Compound & Symmetry & System & Method & Remark & Result & measured \\
\hline
TeGeO$_4$ & #65 & in the unit cell of TeSiO$_4$ & DFT (PBEsol) & doubtful: the gap is so narrow that the bands may be crossed or inverted & calculated band gap 0.1 eV & - \\
Ti3Hf2C2N3 & Imm2 & - & LAK & - & density of states within about 0.2 eV of the Fermi level 0.324 states/eV per atom & - \\
In4As3P & P-43m & - & r2SCAN meta-GGA & - & mean electron mass 0.02 electron masses & - \\
β-PbO2 & P42/mnm & -1% uniaxial strain along [001] & PW91 & doubtful: so small a gap may close between the k-points & calculated band gap 0.1 eV & unstrained PbO2 (β, P42/mnm): optical gap 1.7 eV \\
SnGe$_3$Se$_4$ & #65 & - & DFT (PBE) & - & volume 24 Å³ per atom & - \\
CuOsCa$_2$O$_6$ & #225 & - & MACE-MPA-0 (machine-learned potential) & without LO-TO splitting & top optical phonon 720 cm⁻¹ & - \\
4H-silicon carbide & - & relaxed from P63mc & DFT (PBE) & - & energy relative to the P3m1 structure -0.77 meV/atom & - \\
tungsten & #229 & - & DFT (PBEsol) & - & elastic constant C44 151.7 GPa; Poisson's ratio (Hill average) 0.291; longitudinal speed of sound in a polycrystal 5.254 km/s; transverse speed of sound in a polycrystal 2.851 km/s; elastic Debye temperature 378.1 K & C44 151 GPa (bcc, single crystal, 298 K), Poisson's ratio 0.28 (wire), longitudinal speed of sound 5.216 km/s (298 K, quasi-isotropic), transverse speed of sound 2.89 km/s (polycrystal, 295 K), Debye temperature 383 K (A2) \\
Co$_2$OS & #115 & spin-polarized, FM & PW91 & - & net moment 0.5 μB per atom & - \\
GdLuO$_3$ & #156 & - & r2SCAN meta-GGA & - & hole mass (harmonic mean over directions) 0.904 m_e; largest spin moment on one atom 6.749 μB & - \\
In$_3$Ga$_2$AlSb$_6$ & #8 & - & MACE-MPA-0 (machine-learned potential) & - & lowest optical phonon at the zone centre (negative if imaginary) 38.05 cm⁻¹ & - \\
GeSi$_2$O$_6$ & #5 & -0.5% (001) biaxial strain & PET-OMat-S (machine-learned potential) & - & volume 14 Å³ per atom & - \\